{"compound": "gamma-AlTi", "space_group": "P4/mmm, No. 123", "system": "+2.25% uniaxial strain along [110]", "method": "MACE-MPA-0 (machine-learned potential)", "volume per atom [A^3/atom]": 16.3}
{"compound": "PbSe₈Zr₅", "space_group": "C2/m, No. 12", "method": "rVV10", "volume per atom [A^3/atom]": 24.4}
{"compound": "Co₅Ir", "space_group": "P4/mmm, No. 123", "system": "-0.5% biaxial strain in the (001) plane", "method": "PBEsol", "volume per atom [A^3/atom]": 11.0}
{"compound": "As₂BiInSe₂Te₄", "space_group": "Pm, No. 6", "system": "-1.5% biaxial strain in the (001) plane", "method": "r²SCAN+rVV10", "volume per atom [A^3/atom]": 28.9}
{"compound": "Sr2Pd4As3", "space_group": "I-4m2", "system": "at 2 GPa", "method": "r²SCAN", "volume per atom [A^3/atom]": 20.4}
{"compound": "AlCoIrTi", "space_group": "P4₂22, No. 93", "method": "PBEsol", "volume per atom [A^3/atom]": 13.2}
{"compound": "Sc₄Se₃Si", "space_group": "Cmmm, No. 65", "method": "r²SCAN", "volume per atom [A^3/atom]": 20.5}
{"compound": "BiKMg₂RbSb", "space_group": "Aem2, No. 39", "method": "PET-MAD-S 1.6 (machine-learned potential)", "volume per atom [A^3/atom]": 33.7}
{"compound": "LiSr2AuO4", "space_group": "P4/mmm", "system": "+2% biaxial strain in the (001) plane", "method": "PBEsol", "volume per atom [A^3/atom]": 14.1}
{"compound": "InNi₂", "space_group": "Fd3̄m, No. 227", "method": "PET-OMat-S (machine-learned potential)", "volume per atom [A^3/atom]": 14.0, "observed": "InNi2 (P63/mmc): volume = 12.97 Å³/atom (diffraction)"}
{"compound": "MgPb3S4", "space_group": "R-3m", "method": "PBEsol", "volume per atom [A^3/atom]": 23.6}
{"compound": "AlHg₂LiSe₄", "space_group": "I4̄, No. 82", "method": "r²SCAN", "volume per atom [A^3/atom]": 26.0}
{"compound": "P₄Sn₃", "space_group": "P4̄3m, No. 215", "method": "OFR2", "volume per atom [A^3/atom]": 24.7}
{"compound": "CrPt₂", "space_group": "Immm, No. 71", "method": "SevenNet-0 (machine-learned potential)", "remark": "not the ground state; doubtful: it relaxed to a cell whose proportions differ from the given one's by over 8%", "volume per atom [A^3/atom]": 14.4}
{"compound": "SbS2", "space_group": "C2/m", "system": "+3% biaxial strain in the (001) plane", "method": "r²SCAN+D3(BJ)", "volume per atom [A^3/atom]": 24.3}
{"compound": "Nb3Au2", "space_group": "I4/mmm", "system": "-0.5% biaxial strain in the (001) plane", "method": "PET-OMAD-S (machine-learned potential)", "volume per atom [A^3/atom]": 17.2, "observed": "unstrained Nb3Au2 (I4/mmm): volume = 17.34 Å³/atom (diffraction)"}